Simulation summary

titanium nickel silicide (TiNi3Si8) [R-3m, rhombohedral], silicon-site germanium (site 1 of 4), 4.17% Ge by DFT (PBEsol) → density of states within about 0.4 eV of the Fermi level 0.396 states/eV per atom
ordered LiBa0.5Sr0.5Sb (11-20) [P-3m1, trigonal], 12.1 Å film by DFT-LDA → ionization potential 3.77 eV
D019 AlNi3, neutral antisite aluminum on the nickel sublattice, 24-atom cell by DFT (r2SCAN) → density of states within about 0.4 eV of the Fermi level 0.780 states/eV per atom, spin polarisation near the Fermi level -8.18 %, largest spin moment on one atom 0.102 μB
YB6 [Pm-3m], Pb substituting for Y, 1 in 8 by DFT (r2SCAN) → substitution energy 4.31 eV
Sr-Au-Zn-Sn compound SrAu2ZnSn [I-4m2, tetragonal], zinc-site aluminum, 1 in 5 by DFT (r2SCAN) → density of states within about 0.4 eV of the Fermi level 0.422 states/eV per atom
HfTaS2Te2 [P3m1], neutral S vacancy (next to 3 Ta), 24-atom cell by DFT-LDA → density of states within about 0.4 eV of the Fermi level 0.408 states/eV per atom
calcium mercury bromide (CaHgBr2) [R-3m, rhombohedral], (11-20)-oriented surface, 4.1 Å film by DFT (PBEsol) → surface energy 0.17 J/m2
Ru-Cu-Al compound RuCu4Al5 [Cm, monoclinic] by hybrid DFT (HSE06) → density of states within about 0.4 eV of the Fermi level 0.264 states/eV per atom
yttrium scandium gallium nitride (YSc2Ga3N6) [C2/m, monoclinic], neutral nitrogen-site vacancy (site 1 of 2), 36-atom cell, from the pure elements by r2SCAN+D3(BJ) → formation energy 3.88 eV
ordered GaSe0.75S0.25 [Pmc21, orthorhombic] by rVV10 → hole mass (harmonic mean over directions) 0.185 m_e, shear modulus (Hill average) 17.58 GPa, Young's modulus (Hill average) 44.58 GPa, Poisson's ratio (Hill average) 0.268
A15 SnV3, tin-site palladium, 1 in 8 by r2SCAN+rVV10 → substitution energy 0.33 eV
P4RuSi4 [P1, triclinic] by DFT (r2SCAN) → calculated widest gap near the Fermi level 1.656 eV, calculated gap between filled and empty levels 1.656 eV [expt.: optical gap = 1.9 eV (at an unstated temperature, by diffuse reflectance)]
barium indium telluride (BaIn2Te4) [P4/nbm, tetragonal] by DFT (PBEsol) → bulk modulus 23 GPa
Ag-Al compound Ag3Al7 [C2/m, monoclinic], (110)-oriented surface, 8.7 Å film by PET-OMAD-S (machine-learned potential) → surface energy 0.99 J/m2
V-Mo compound V2Mo5 [C2/m, monoclinic], (001)-oriented surface, 13.6 Å film by hybrid DFT (HSE06) → work function 3.70 eV
As3SiTi2 [P-4m2, tetragonal] by optB86b-vdW → density of states within about 0.4 eV of the Fermi level 0.344 states/eV per atom